## Ni9Al2Ge (P4/mmm, no. 123), (100) biaxial strain, ε = +0.75%
DFT (PBEsol) results
calculated band gap: 0.0 eV

## ordered WSe0.25Te1.75 (P3m1, no. 156), (0001) biaxial strain, ε = -2%
DFT-LDA results
calculated band gap: 0.6 eV

## MgZn2O3 (P3m1, no. 156)
DFT (PBE) results
calculated band gap: 1.4 eV
expt.: MgZn2O3 (alloy, P63mc): band gap 3.99 eV (film, optical transmission)

## Ti6AlSb (P-6m2), at 7.5 GPa
revTPSS results
calculated band gap: 0.0 eV

## Ga3As2Sb (I-4m2), on the lattice of Al3As2Sb
HSE03 results
calculated band gap: 0.6 eV

## hafnium germanate (C2/m, no. 12)
r2SCAN meta-GGA results
calculated band gap: 4.1 eV

## MnRuP2 (P21/m, no. 11), (100) biaxial strain, ε = -4.5%
rev-vdW-DF2 results
calculated band gap: 0.0 eV

## Ge2SiN4 (Pm, no. 6), -1% [010] uniaxial strain
PBE+D3(BJ) results
calculated band gap: 3.3 eV